First-principles data

## ordered HfS0.25Se1.75 [P1], substitutional tellurium impurity at the selenium site (site 5 of 7), 1 of 14 replaced
PBE+D3(BJ) results
calculated widest gap in the density of states around E_F: 0.240 eV
calculated gap between the highest occupied and lowest unoccupied levels: 0.240 eV

## ordered ZnS0.5Se0.5 [R3m], substitutional chlorine impurity at the selenium site, 1 of 7 replaced
PBEsol+D3 results
calculated widest gap in the density of states around E_F: 1.520 eV
calculated gap between the highest occupied and lowest unoccupied levels: 0.000 eV

## 2H-MoS2
GFN1-xTB (tight binding) results
remark: doubtful: it relaxed to a cell whose proportions differ from the given one's by over 8%
calculated widest gap in the density of states around E_F: 1.076 eV
calculated gap between the highest occupied and lowest unoccupied levels: 1.076 eV

## ordered Cd0.4Zn0.6S [Cm]
HSE06@PBE results
calculated widest gap in the density of states around E_F: 2.506 eV
calculated gap between the highest occupied and lowest unoccupied levels: 2.506 eV

## Cs2ZrI6 [Fm-3m], Sb substituting for Zr, 1 in 4
PBEsol0 results
calculated widest gap in the density of states around E_F: 1.801 eV
net μ_spin per cell: 1 μ_B
maximum spin magnetic moment on a single atom: 0.125 μ_B

## ordered MgTe0.25Se0.75 [P-43m]
r²SCAN0 results
calculated widest gap in the density of states around E_F: 4.006 eV
calculated gap between the highest occupied and lowest unoccupied levels: 4.006 eV

## ordered Ga0.5Al0.5N [P3m1], substitutional germanium impurity at the aluminum site (site 1 of 3), 1 of 12 replaced
PBE results
calculated widest gap in the density of states around E_F: 2.110 eV
calculated gap between the highest occupied and lowest unoccupied levels: 0.000 eV

## ordered In0.6Al0.4As [R3m]
PBEsol results
calculated widest gap in the density of states around E_F: 0.206 eV
calculated gap between the highest occupied and lowest unoccupied levels: 0.206 eV

## MoSSe [P3m1], neutral selenium monovacancy (site 3 of 4), 36-atom host supercell
LDA results
calculated widest gap in the density of states around E_F: 0.361 eV
calculated gap between the highest occupied and lowest unoccupied levels: 0.361 eV
measured: MoSSe (P3m1): optical gap = 1.78 eV (film, 1 layer, 0 K, photoluminescence of the neutral exciton)

## α-LiAlO2 [R-3m], under +1% of biaxial strain in the (0001) plane ({111} on the underlying cubic axes)
PBEsol+D3(BJ) results
calculated widest gap in the density of states around E_F: 6.101 eV
calculated gap between the highest occupied and lowest unoccupied levels: 6.101 eV

## HgZnSSe [R3m], neutral Hg vacancy, 28-atom cell
revPBE+D3(BJ) results
calculated widest gap in the density of states around E_F: 0.699 eV
calculated gap between the highest occupied and lowest unoccupied levels: 0.000 eV

## ordered Mg0.75Zn0.25O [P4/mmm], substitutional nitrogen impurity at the oxygen site (site 3 of 3), doped at 1 in 16, biaxially strained by +1.6% in the (001) plane
HSE03 results
calculated widest gap in the density of states around E_F: 2.113 eV
calculated gap between the highest occupied and lowest unoccupied levels: 0.898 eV
net μ_spin per cell: 0.998 μ_B
maximum spin magnetic moment on a single atom: 0.379 μ_B

## ordered Hf0.75Ti0.25O2 [I-42m], neutral hydrogen interstitial, 24-atom host supercell
HSE06 results
calculated widest gap in the density of states around E_F: 3.614 eV
calculated gap between the highest occupied and lowest unoccupied levels: 0.909 eV
net μ_spin per cell: 1 μ_B
maximum spin magnetic moment on a single atom: 0.850 μ_B

## Cd3S2Se [P31m], neutral S vacancy (site 2 of 2), 36-atom cell
PW91 results
calculated widest gap in the density of states around E_F: 1.511 eV
calculated gap between the highest occupied and lowest unoccupied levels: 1.511 eV

## ordered CuCl0.5Br0.5 [P213], neutral copper monovacancy (next to 1 Br, 3 Cl and 1 Cu), 32-atom host supercell
GFN1-xTB (tight binding) results
calculated widest gap in the density of states around E_F: 1.461 eV
calculated gap between the highest occupied and lowest unoccupied levels: 0.000 eV

## AgCu7O4 [P2/m], substitutional chlorine impurity at the oxygen site (4-fold site), 1 of 8 replaced
PBEsol results
calculated widest gap in the density of states around E_F: 0.378 eV
calculated gap between the highest occupied and lowest unoccupied levels: 0.000 eV